Calculated properties

optB88-vdW run on AgLi (#141) finished: DOS within ~0.2 eV of EF = 0.327 states/eV per atom, mean Fermi speed = 8.601 10⁵ m/s
MACE-MPA-0 (machine-learned potential) run on Ni3CuIn2 (#187) finished: arithmetic mean of the Voigt and Reuss shear moduli = 42.89 GPa, E_Hill = 111.9 GPa, second-order elastic constant C11 = 165.8 GPa, second-order elastic constant C12 = 78.44 GPa, second-order elastic constant C13 = 49.51 GPa, second-order elastic constant C33 = 173.6 GPa
DFT-PBEsol run on α-Ta2C, +3% strain along [0001], no Poisson relaxation finished: DOS within ~0.2 eV of EF = 0.229 states/eV per atom, mean ρ0 × λ over crystal directions = 24.93 10⁻¹⁶ Ω m², resistivity–mean free path product in the basal plane = 26.39 10⁻¹⁶ Ω m², ρ × λ parallel to the c axis = 22.45 10⁻¹⁶ Ω m², strain energy per atom = 18.73 meV/atom, uniaxial stress (tension positive) = 14.03 GPa
DFT-PBEsol run on LiZnP (#216), -2.25% strain along [111], no Poisson relaxation finished: avg. NN distance rNN = 2.418 Å, shortest Zn–neighbor distance in the first coordination shell = 2.414 Å, maximum first-shell Zn–neighbour separation r_max = 2.453 Å
DFT-PBEsol run on CsCl-type CsI finished: bulk modulus B0 = 13 GPa; vs measured: bulk modulus = 12.5 GPa (CsCl type, 300 K, adiabatic, from measured single-crystal constants, ultrasonic pulse)
r2SCAN+SOC run on Ti2CuAl (#156) finished: heat of formation = -0.1 eV per atom
PET-OMAD-S (machine-learned potential) run on TiNbC2 (P4/mmm) finished: bulk modulus B0 = 256 GPa
DFT-PBEsol run on T2-MgAl2C2, +2% strain along [11-20], no Poisson relaxation finished: strain energy per atom = 4.469 meV/atom, uniaxial stress (tension positive) = 6.376 GPa
optB88-vdW run on L10 PtZn, at p = 5 GPa finished: DOS within ~0.2 eV of EF = 0.223 states/eV per atom, mean Fermi speed = 11.24 10⁵ m/s
rev-vdW-DF2 run on L12 LaPd3 (remark: without LO-TO splitting) finished: maximum zone-center phonon frequency (no LO-TO splitting) = 157 cm⁻¹
GLLB-SC run on SrGaSnH (P3m1) finished: calculated minimum direct energy gap = 0.882 eV
MEAM (force field) run on hcp Ag, initial structure: hcp finished: mean atomic volume = 17 Å^3/atom; vs measured: volume = 17.81 Å³/atom (diffraction)